Simulation summary

Q: What does r2SCAN give for Cs1 Ir1 Se2 (space group No. 164)?
A: The static dielectric constant is 11.5.

Q: What does PBEsol give for AlAsO4 (aluminum arsenate) (space group No. 65)?
A: The static dielectric constant is 11.9.

Task: estimate the PBEsol result for Ba2OTe (space group P4/nmm) (+4.5% shear strain between [001] and [100]).
Answer: static dielectric constant 17.2

Task: estimate the r²SCAN+D3(BJ)-ATM result for Zr3TiO8 (space group P-43m) (+1.6% biaxial strain in the (001) plane).
Answer: static dielectric constant 30.2

Q: What does PBEsol give for Al1 Be1 P3 Si1 (space group No. 9)?
A: The static dielectric constant is 11.2.

Task: estimate the PBEsol result for BaB2GeO6 (space group R-3) (+1.5% uniaxial strain along [0001]).
Answer: static dielectric constant 10.6

Q: What does PBEsol give for SrCa2PbTeSe3 (space group Pm)?
A: The static dielectric constant is 20.7.

Task: estimate the PBEsol result for Ag1 Cd2 Ga1 S4 (space group No. 121) (remark: doubtful).
Answer: static dielectric constant 10.1

Task: estimate the r2SCAN result for Fr2CsI3Cl6 (space group C2/m).
Answer: static dielectric constant 7.5

Task: estimate the PBEsol result for HgCdC4N4S4 (space group I-4) (-3% uniaxial strain along [100]).
Answer: static dielectric constant 5.7

Q: What does PBEsol give for Ge1 K2 Mo1 N4 (space group No. 82)?
A: The static dielectric constant is 15.5.

In experiments on unstrained MgSiN2 (Pna21), the static permittivity is 9.5 (powder).
Q: What does r2SCAN give for orthorhombic magnesium silicon nitride (uniaxially strained by +2.4% along [100], zero transverse strain)?
A: The static dielectric constant is 8.6.

Q: What does r2SCAN give for Be1 Cs4 Sb2 (space group No. 166)?
A: The static dielectric constant is 7.9.

Q: What does PBEsol give for Ag2 Al1 Ga1 S4 (space group No. 82)?
A: The static dielectric constant is 9.2.

Q: What does r2SCAN give for Au2 Br4 Cs1 Rb5 (space group No. 12)?
A: The static dielectric constant is 5.3.

Q: What does r2SCAN give for Cu1 S1 Se2 Sn1 Y1 (space group No. 9)?
A: The static dielectric constant is 20.7.

Task: estimate the r2SCAN result for LaInSe3 (space group Pnma) (remark: doubtful).
Answer: static dielectric constant 26.9

Task: estimate the PBEsol result for I2 K1 Tl1 (space group No. 160).
Answer: static dielectric constant 9.8

Task: estimate the PBEsol result for Mg3Te2S (space group Cc) (-1.5% biaxial strain in the (001) plane).
Answer: static dielectric constant 7.8

Task: estimate the r²SCAN+D3(BJ)-ATM result for Na6 O1 Te2 (space group No. 164).
Answer: static dielectric constant 10.5

Task: estimate the r2SCAN result for Li3PSe4 (lithium tetraselenophosphate) (space group No. 31) (at 1.5 GPa).
Answer: static dielectric constant 6.6

Q: What does r2SCAN give for Cd1 Mg1 S2 Te2 Zn2 (space group No. 8)?
A: The static dielectric constant is 9.5.

In experiments on MgWO4 (P2/c), the static permittivity is 18 (298 K, component eps11, 5-500 kHz).
Q: What does r2SCAN give for wolframite-type magnesium tungstate (space group No. 13)?
A: The static dielectric constant is 13.3.

Q: What does PBEsol give for Al2 Ga1 In5 O12 (space group No. 1) (ε_biax = +1% in the (100) plane)?
A: The static dielectric constant is 12.5.

Task: estimate the PBEsol result for Be3 Hg1 S2 Se2 (space group No. 25) (ε_biax = +0.8% in the (001) plane).
Answer: static dielectric constant 13.1

Task: estimate the r2SCAN result for Cd1 O6 Te1 Ti1 (space group No. 149).
Answer: static dielectric constant 15.8

Task: estimate the r2SCAN result for Ge1 O4 Si1 (space group No. 1) ((100) biaxial strain, ε∥ = +1%, ε⊥ = 0).
Answer: static dielectric constant 5.1

Task: estimate the r²SCAN+D3(BJ) result for F6 Hf1 Zn1 (space group No. 148) (using the ZnTiF6 cell parameters).
Answer: static dielectric constant 8.3

Q: What does PBEsol give for ZnCN2 (zinc cyanamide) (space group No. 166)?
A: The static dielectric constant is 16.6.

Q: What does PBEsol give for Ga1 In3 S3 Te1 (space group No. 6) (ε_biax = +0.5% in the (001) plane) (remark: doubtful)?
A: The static dielectric constant is 24.3.

Experiment gives unstrained HfO2 (phase not stated) a static permittivity of 25 (bulk value).
Q: What does r2SCAN give for HfO2 (space group Pmn21) (+1.12% shear strain between [100] and [010])?
A: The static dielectric constant is 20.5.

Task: estimate the PBEsol result for Ga1 Li1 Se4 Zn2 (space group No. 121).
Answer: static dielectric constant 9.5